{"formula": "In4Ga2Se5S", "sg": "P3m1", "case": "+2.4% uniaxial strain along [1-100]", "xc": "r2SCAN+D3(BJ)", "volume [Å³/atom]": 27.6}
{"formula": "cubic strontium aluminum bromide (SrAlBr₆)", "sg": "No. 225", "xc": "MACE-MPA-0 (machine-learned potential)", "volume [Å³/atom]": 43.8}
{"formula": "tetragonal HgGeBi₂", "sg": "No. 122", "xc": "MACE-MPA-0 (machine-learned potential)", "volume [Å³/atom]": 36.6}
{"formula": "rhombohedral zirconium oxide (Zr₃O)", "sg": "No. 167", "case": "+1.5% uniaxial strain along [11-20]", "xc": "HSE06", "volume [Å³/atom]": 17.9, "expt.": "unstrained Zr3O (R-3c): volume = 17.83 Å³/atom (diffraction)"}
{"formula": "VZnCd2", "sg": "P4/mmm", "xc": "r2SCAN", "volume [Å³/atom]": 17.0}
{"formula": "tetragonal Cs₂TeCl₄I₂", "sg": "No. 87", "xc": "PET-OMat-S (machine-learned potential)", "volume [Å³/atom]": 41.8}
{"formula": "rhombohedral Sn₂SiGe₂", "sg": "No. 160", "case": "-1.2% biaxial strain in the (0001) plane", "xc": "SevenNet-0 (machine-learned potential)", "volume [Å³/atom]": 27.5}
{"formula": "orthorhombic intermetallic AlMo₃", "sg": "No. 71", "xc": "r2SCAN", "volume [Å³/atom]": 15.4}
{"formula": "triclinic C₄H₅BrClN₃", "sg": "No. 2", "case": "at 1.5 GPa", "xc": "rVV10", "volume [Å³/atom]": 10.9, "expt.": "C4H5BrClN3 (P-1) at ambient pressure: volume = 11.97 Å³/atom (158 K, diffraction)"}
{"formula": "Ga5Al3Se5S3", "sg": "P3m1", "case": "at 1.5 GPa", "xc": "rev-vdW-DF2", "volume [Å³/atom]": 22.7}
{"formula": "tetragonal intermetallic Fe₂Rh₅Cu", "sg": "No. 139", "xc": "BEEF-vdW", "volume [Å³/atom]": 13.7}
{"formula": "cubic calcium hydride", "sg": "No. 225", "case": "started as fluorite", "xc": "PBEsol", "volume [Å³/atom]": 12.9, "expt.": "CaH2 (Pnma): volume = 11.98 Å³/atom (diffraction)"}
{"formula": "Ta2MoO8", "sg": "Cmm2", "case": "at 5 GPa", "xc": "optB88-vdW", "volume [Å³/atom]": 13.6}
{"formula": "trigonal U₂AsN₂", "sg": "No. 164", "xc": "SevenNet-0 (machine-learned potential)", "volume [Å³/atom]": 17.2}
{"formula": "NbRh2Al5", "sg": "Cm", "xc": "PET-OMAD-S (machine-learned potential)", "volume [Å³/atom]": 14.8}
{"formula": "SrAu3Ni2", "sg": "P6/mmm", "xc": "r2SCAN", "volume [Å³/atom]": 18.4}
{"formula": "cubic zirconium aluminum carbide (Zr₃AlC)", "sg": "No. 221", "xc": "PBEsol", "volume [Å³/atom]": 18.0}
{"formula": "tetragonal Hf₂IrPtCu₂Al₂", "sg": "No. 99", "xc": "PBEsol", "volume [Å³/atom]": 15.4}
{"formula": "trigonal PbGeSeO₆", "sg": "No. 149", "xc": "AM05", "volume [Å³/atom]": 12.9}
{"formula": "rhombohedral La₂Te₂S", "sg": "No. 166", "case": "-1.5% biaxial strain in the (0001) plane", "xc": "rev-vdW-DF2", "volume [Å³/atom]": 34.2}
{"formula": "rhombohedral Ga₅Al₂As₄Sb₃", "sg": "No. 160", "xc": "PBEsol", "volume [Å³/atom]": 25.3}
{"formula": "cubic sodium barium cobalt hydride (NaBaCoH₆)", "sg": "No. 216", "xc": "vdW-DF2", "volume [Å³/atom]": 12.7}
{"formula": "tetragonal lutetium indium gallium nitride (Lu₂InGa₂N₅)", "sg": "No. 107", "xc": "PBEsol", "volume [Å³/atom]": 11.7}
{"formula": "monoclinic chromium palladium oxide (CrPd₂O₆)", "sg": "No. 12", "case": "spins alternating (001) planes", "xc": "rev-vdW-DF2", "volume [Å³/atom]": 11.5}